| Crystal | Symmetry | expt. | Theory | Cell volume per atom [Å³ per atom] |
|---|---|---|---|---|
| V₅Si₃ | #140 | volume = 13.21 Å³/atom (diffraction) | B3LYP | 13 |
| β-LiGaO₂ | - | volume = 10.75 Å³/atom (diffraction) | optB88-vdW | 11 |
| ErPdBi | #216 | - | B3LYP | 25 |
| B2 ScCu | Pm-3m | volume = 17.26 Å³/atom (diffraction) | rev-vdW-DF2 | 17 |
| URu₂Si₂ | #139 | volume = 16.40 Å³/atom (diffraction) | BLYP | 17 |
| Ba₄Cu₃Ge₂₀ clathrate | - | volume = 22.53 Å³/atom (diffraction) | rev-vdW-DF2 | 23 |
| P₂Se₅ | #14 | volume = 26.97 Å³/atom (295 K, diffraction) | r2SCAN-L | 29 |
| α-Ti | P63/mmc | volume = 17.64 Å³/atom (diffraction) | RPBE | 18 |
| α-NaVO₃ | - | NaVO3 (Cc): volume = 13.74 Å³/atom (diffraction) | optB88-vdW | 14 |
| rock salt LaN | - | volume = 18.62 Å³/atom (diffraction) | revTPSS | 19 |
| NaBa₂Cu₃S₅ | #12 | volume = 21.12 Å³/atom (150 K, diffraction) | revTPSS | 21 |
| Cs₂CuNbSe₄ | #70 | volume = 33.39 Å³/atom (293 K, diffraction) | B3LYP | 38 |
| orthorhombic PdS₂ | #61 | volume = 18.99 Å³/atom (diffraction) | LDA | 18 |
| delafossite LaCuO₂ | #166 | volume = 18.10 Å³/atom (diffraction) | vdW-DF2 | 19 |
| Gd₄GaSbS₉ | #41 | volume = 22.16 Å³/atom (293 K, diffraction) | HSE06 | 23 |
| pyrite-type OsTe₂ | - | volume = 21.81 Å³/atom (diffraction) | optB86b-vdW | 22 |
| KSb | #14 | volume = 37.39 Å³/atom (diffraction) | PBE+D3 | 37 |
| marcasite-type RuSb₂ | - | volume = 21.05 Å³/atom (diffraction) | vdW-DF2 | 24 |
| CsTa₃O₆(SeO₃)₂ | #164 | volume = 15.47 Å³/atom (293 K, diffraction) | PBE+D3 | 16 |
| Pb₂MnO₄ | #114 | volume = 14.98 Å³/atom (diffraction) | HSE06+D3 | 15 |
| zero-dimensional perovskite Cs₄PbBr₆ | - | volume = 42.84 Å³/atom (diffraction) | r2SCAN+rVV10 | 42 |
| Ca₁₀Ge₁₆B₆O₅₁ | #32 | - | LAK | 12 |
| 2H-MoSe₂ | - | - | PBE+D3 | 20 |
| Nb₄AlC₃ MAX phase | - | - | PBE+D3 | 13 |
| α-NbO₂ | #88 | volume = 11.72 Å³/atom (diffraction) | PBE | 12 |
| Fe₂MnSi | #225 | volume = 10.92 Å³/atom (diffraction) | PBEsol | 11 |
| MAX-phase Ti₂GeC | - | - | rVV10 | 14 |
| Rb₂Zn₃(SeO₃)₄ | #14 | volume = 17.32 Å³/atom (293 K, diffraction) | BLYP | 20 |
| Hf₂InC MAX phase | #194 | - | r2SCAN | 18 |
| FeGe(OH)₆ | #1 | - | LDA | 7 |
| monoclinic MoO2 | P21/c | volume = 10.83 Å³/atom (diffraction) | HSEsol | 11 |
| EuPd₂Si₂ | #139 | - | r2SCAN+rVV10 | 18 |